{"compound": "dhcp aluminum", "measured": "Al (Fm-3m): bulk modulus = 75 GPa (pure, soft)", "method": "EAM (force field)", "bulk modulus [GPa]": 74}
{"compound": "C2SiZr", "space_group": "P3m1", "method": "SevenNet-0 (machine-learned potential)", "bulk modulus [GPa]": 198}
{"compound": "Ge2O4S2Zr", "space_group": "P1", "method": "SevenNet-l3i5 (machine-learned potential)", "bulk modulus [GPa]": 35}
{"compound": "ordered Ge0.5SiSn0.5C", "space_group": "P3m1", "method": "SevenNet-l3i5 (machine-learned potential)", "bulk modulus [GPa]": 111}
{"compound": "copper scandium aluminum oxide (Cu2ScAlO4)", "space_group": "P2/m", "method": "SevenNet-l3i5+D3(BJ) (machine-learned potential)", "bulk modulus [GPa]": 159}
{"compound": "intermetallic NbVGa6", "space_group": "C2/m", "method": "MACE-MPA-0 (machine-learned potential)", "bulk modulus [GPa]": 124}
{"compound": "barium silver selenide (BaAg2Se2)", "space_group": "I4/mmm", "method": "WC", "bulk modulus [GPa]": 58}
{"compound": "TaNb3V2C3", "space_group": "Cm", "method": "MACE-MPA-0 (machine-learned potential)", "bulk modulus [GPa]": 240}
{"compound": "titanium germanide (TiGe)", "space_group": "F-43m", "system": "on the lattice of SnGe", "method": "DFT-r2SCAN", "bulk modulus [GPa]": 34}
{"compound": "CdZnW2O8", "space_group": "P2", "method": "CHGNet 0.3.0 (machine-learned potential)", "bulk modulus [GPa]": 110}
{"compound": "ThBiSe", "space_group": "P4/nmm", "method": "DFT-PBEsol", "bulk modulus [GPa]": 81}
{"compound": "ordered AlP0.75As0.25", "space_group": "I-42m", "method": "MACE-MPA-0 (machine-learned potential)", "bulk modulus [GPa]": 95}
{"compound": "magnesium cobalt oxide (MgCo4O5)", "space_group": "I-4m2", "method": "rigid-ion Morse (force field)", "bulk modulus [GPa]": 119}
{"compound": "magnesium calcium zinc oxide (MgCaZnO3)", "space_group": "P3m1", "method": "DFT-PBEsol", "bulk modulus [GPa]": 106}
{"compound": "RuNi3Si4", "space_group": "Pm", "method": "GFN1-xTB (tight binding)", "bulk modulus [GPa]": 105}
{"compound": "barium osmium aluminum sulfide (Ba2OsAlS6)", "space_group": "Fm-3m", "method": "DFT-r2SCAN", "bulk modulus [GPa]": 83}
{"compound": "Al2NP", "space_group": "P3m1", "method": "PET-OMat-S (machine-learned potential)", "bulk modulus [GPa]": 112}
{"compound": "intermetallic FePtPd", "space_group": "P3m1", "method": "EAM (force field)", "remark": "not the ground state", "bulk modulus [GPa]": 212}
{"compound": "SnGe4Si7", "space_group": "Cm", "method": "PET-MAD-S 1.6 (machine-learned potential)", "bulk modulus [GPa]": 76}
{"compound": "γ-germanium monotelluride", "measured": "GeTe (R3m): bulk modulus = 36.7 GPa (resonant ultrasound spectroscopy at room temperature)", "method": "DFT (LDA)", "remark": "doubtful: this method may have relaxed the cell to another structure than the given one", "bulk modulus [GPa]": 53}
{"compound": "intermetallic Ti3NbCo8", "space_group": "R3m", "method": "MACE-MPA-0 (machine-learned potential)", "bulk modulus [GPa]": 195}
{"compound": "scandium indium oxide (ScInO3)", "space_group": "R3c", "method": "CHGNet 0.3.0 (machine-learned potential)", "bulk modulus [GPa]": 140}
{"compound": "intermetallic MnFe2Ni3", "space_group": "C2/m", "method": "MACE-MPA-0 (machine-learned potential)", "bulk modulus [GPa]": 151}
{"compound": "BGaSb2", "space_group": "P3m1", "method": "DFT-r2SCAN", "bulk modulus [GPa]": 70}